r2SCAN predicts that a neutral vacant copper site in rhombohedral AlCu₂Pt₂ in R3̄m, rhombohedral (35-atom cell, from the pure elements) has a defect formation energy of 1.1 eV.

r2SCAN predicts that a neutral As interstitial in La4BiAs2 in P21/m (28-atom cell) has a mean density of states in a window of roughly ±0.4 eV centred on EF of 0.693 states/eV per atom.

SCAN gives a neutral vacant iridium site (next to 8 Al and 2 Pt) in tetragonal Al₈CuIr₂Pt in P422, tetragonal (24-atom cell) a mean density of states in a window of roughly ±0.4 eV centred on EF of 0.382 states/eV per atom.

r²SCAN+rVV10 gives a neutral Rb interstitial in Rb3NaRu2O8 in P-3m1 (28-atom cell, from the pure elements) a defect formation energy of 2.1 eV.

SG4 predicts that Ca2Ag4ZnAl3 in P-4m2 has a mean density of states in a window of roughly ±0.4 eV centred on EF of 0.475 states/eV per atom.

PBEsol predicts that a (100) surface slab of dinickel silicide (about 8 Å thick, with Co for the outermost Ni) has a mean density of states in a window of roughly ±0.2 eV centred on EF of 0.555 states/eV per atom, a spin polarisation near the Fermi level of -30.37 % and a largest single-site spin moment (m_max) of 0.719 μB.

SevenNet-0 (machine-learned potential) gives rhombohedral potassium lanthanum sulfide in R3̄m, rhombohedral a volume per atom of 29 Å^3/atom. Experimentally, it has a volume of 28.79 Å³/atom (300 K, diffraction).

PBEsol predicts that the (010) surface of Sc5Se4S in Immm (5.3 Å film) has a mean density of states in a window of roughly ±0.2 eV centred on EF of 0.504 states/eV per atom.

EAM (force field) predicts that orthorhombic Co₂Ni₂Ta₇Zr in Cmm2, orthorhombic has a polycrystalline shear wave velocity of 1.947 km s⁻¹ and an elastic-constant Debye temperature TD of 259.5 K.

PBEsol predicts that a 2D sheet of ordered Hf₀.₈Zr₀.₂S₀.₈Se₁.₂ has an ionisation energy of 5.7 eV.

HSE06 predicts that a neutral vacant tin site in monoclinic ordered CaSn₀.₅Ge₀.₅Se₂ in P2/m, monoclinic (32-atom cell, from the pure elements) (remark: doubtful: it includes the strain energy of another functional's geometry) has a defect formation energy of 1.4 eV.

r²SCAN+rVV10 gives a neutral Co interstitial in Ta2Co3Au2 in R-3m (28-atom cell) a spin polarisation near the Fermi level of -14.54 %, a M_tot per cell of 9.831 μB and a largest single-site spin moment (m_max) of 1.617 μB.

PBEsol predicts that the (010) surface of SrFe2ZrO6 in Pmn21 (11.0 Å film) (remark: not the ground state) has a calculated band gap of 0.0 eV.

LDA predicts that a (100)-oriented tetragonal Rh₅TiZn₂ surface in I4/mmm, tetragonal (5.9 Å film) (remark: doubtful: it includes the strain energy of another functional's geometry) has a surface energy of 2.8 J/m^2.

r2SCAN gives a neutral vacant silver site (site 3 of 3) in monoclinic Ag₅Pt₇ in C2/m, monoclinic (36-atom cell) a mean density of states in a window of roughly ±0.4 eV centred on EF of 0.634 states/eV per atom.

r2SCAN predicts that a (100)-oriented tetragonal AsCaNi₂Si surface in I4mm, tetragonal (6.0 Å film) has an E_vac − EF of 3.9 eV.

PBEsol gives monoclinic ordered In₀.₂₅Al₀.₇₅As₀.₇₅Sb₀.₂₅ in Cm, monoclinic an isotropic aggregate VP of 4.915 km s⁻¹, a polycrystalline shear wave velocity of 2.733 km s⁻¹ and an elastic-constant Debye temperature TD of 307.8 K.

WC gives a (010) surface slab of CN (about 11 Å thick) a calculated band gap of 0.0 eV.

PBEsol gives carbon on the oxygen site in cubic Al₂OSc₆ in Fm3̄m, cubic (1 in 4) a ΔE_sub of 4.5 eV.

PET-OMAD-S (machine-learned potential) gives Rb2PdH4 in I4/mmm a volume per atom of 21 Å^3/atom. In experiments on Rb2PdH4 (P42/mnm), the volume is 20.60 Å³/atom (diffraction).

HSE06 gives cadmium on the aluminum site (site 1 of 2) in orthorhombic ordered Sc₀.₂₅In₀.₂₅Al₀.₅N in Pmm2, orthorhombic (1 in 8) a ΔE_sub of 5.8 eV.

r2SCAN gives monoclinic ordered Au₄AgIn₀.₅Ga₀.₅ in C2/m, monoclinic a calculated band gap of 0.0 eV.

rMS-RPBEl gives antimony on the tellurium site (8-fold site) in tetragonal PbTe₃Tl₄ in I4/mcm, tetragonal (1 in 12) (remark: doubtful) a ΔE_sub of 1.2 eV.

LDA predicts that a (100)-oriented monoclinic Co₃Ni₂Pt surface in C2/m, monoclinic (11.4 Å film) has an E_vac − EF of 4.4 eV.

r²SCAN+SOC gives a neutral vacant fluorine site (site 1 of 2) in tetragonal AuBa₂F₂Te₂ in P4̄m2, tetragonal (28-atom cell) a mean density of states in a window of roughly ±0.4 eV centred on EF of 0.392 states/eV per atom.

PET-OMAD-S (machine-learned potential) predicts that Ta4AuC3 in P63/mmc has a G_Hill of 116.2 GPa, a VRH Young's modulus of 301.4 GPa, a C11 of 408.3 GPa, a C12 of 153.7 GPa, a C13 of 178.4 GPa and a C33 of 391.1 GPa.

r2SCAN gives Si substituting for Te in Cu2CdGeTe4 in I-42m (1 in 16) (remark: doubtful) a ΔE_sub of 1.8 eV.

r2SCAN gives a neutral vacant aluminum site (site 2 of 4) in monoclinic ordered Ga₀.₃₇₅Al₀.₆₂₅As in Cm, monoclinic (32-atom cell) (remark: doubtful: the moment doesn't fit the electron count, so bands are partly filled on this k-mesh) a M_tot per cell of 1.369 μB and a largest single-site spin moment (m_max) of 0.228 μB.

HSE06+D3(BJ) predicts that trigonal S₇TaTeW₃ in P3m1, trigonal has a mean density of states in a window of roughly ±0.4 eV centred on EF of 0.174 states/eV per atom.

SevenNet-l3i5 (machine-learned potential) predicts that a neutral vacant iron site (site 2 of 4) in monoclinic Fe₈Hf₃Mo in Cm, monoclinic (36-atom cell, from the pure elements) has a defect formation energy of 2.0 eV.

vdW-DF2 gives tin on the antimony site in monoclinic IPoSb in C2/m, monoclinic (1 in 12) a calculated maximum gap around the Fermi energy of 0.270 eV and a calculated HOMO-LUMO gap of 0.000 eV.

PBEsol gives the neutral oxygen interstitial in monoclinic Al₂Cu₉Sc in C2/m, monoclinic (36-atom cell, from the pure elements) a defect formation energy of -2.8 eV.